Task: estimate the HSE result for Y3AsS2 [P-3m1].
Answer: volume per atom 22.1 Å^3/atom

Task: estimate the HSE06+D3(BJ) result for V2MoTe6 [C2/m] (-2.25% uniaxial deformation along [010]).
Answer: volume per atom 22.3 Å^3/atom

Task: estimate the mBEEF result for RuRh2Pt [I-4m2] (+1.5% uniaxial deformation along [001]).
Answer: volume per atom 13.7 Å^3/atom

Task: estimate the PET-OMAD-S (machine-learned potential) result for ZnPbO3 [R32].
Answer: volume per atom 12.4 Å^3/atom

Task: estimate the r²SCAN result for V3Cr2W7 [Immm] ((100) plane strained biaxially by +3.6%).
Answer: volume per atom 15.0 Å^3/atom

Q: What does r2SCAN-L give for beta-molybdenum diboride [R-3m]?
A: The volume per atom is 9.2 Å^3/atom.
In experiments on MoB2 (P6/mmm), the volume is 8.36 Å³/atom (diffraction).

Task: estimate the HSE06+D3(BJ) result for ordered CaOBr0.75Cl0.25 [Cm].
Answer: volume per atom 20.4 Å^3/atom

Q: What does PET-MAD-S 1.6 (machine-learned potential) give for KMgBi [P4/nmm] (under an applied pressure of 4 GPa)?
A: The volume per atom is 29.2 Å^3/atom.

Q: What does DFT-LDA give for TaW2N3 [R32]?
A: The volume per atom is 10.0 Å^3/atom.

Task: estimate the PET-MAD-S 1.6+D3(BJ) (machine-learned potential) result for ordered InTe0.25Se0.5S0.25 [Cm].
Answer: volume per atom 29.9 Å^3/atom

Q: What does r2SCAN+D3(BJ) give for ordered Si0.5Ge0.5Cl2 [Pmn2_1] ((100) plane strained biaxially by +2%)?
A: The volume per atom is 29.5 Å^3/atom.

Task: estimate the DFT-LDA result for yttrium digermanate (Y2Ge2O7) [C2/m] ((001) plane strained biaxially by -1%).
Answer: volume per atom 13.3 Å^3/atom
In experiments on unstrained Y2Ge2O7 (P41212), the volume is 13.02 Å³/atom (diffraction).

Task: estimate the CHGNet 0.3.0+D3(BJ) (machine-learned potential) result for zinc-blende cadmium(II) telluride [F-43m] ((111) plane strained biaxially by -1%).
Answer: volume per atom 34.6 Å^3/atom
In the lab, unstrained CdTe (F-43m) shows a volume of 34.01 Å³/atom (diffraction).

Q: What does r²SCAN give for BeMgSn2P4 [I-42m]?
A: The volume per atom is 22.2 Å^3/atom.

Task: estimate the HISS result for Hf2V3Mn [R-3m].
Answer: volume per atom 15.3 Å^3/atom

Task: estimate the r²SCAN result for β-beryllium monoxide (under an applied pressure of 2.5 GPa).
Answer: volume per atom 7.1 Å^3/atom
When BeO (P42/mnm) at ambient pressure is measured, the volume is 6.97 Å³/atom (diffraction).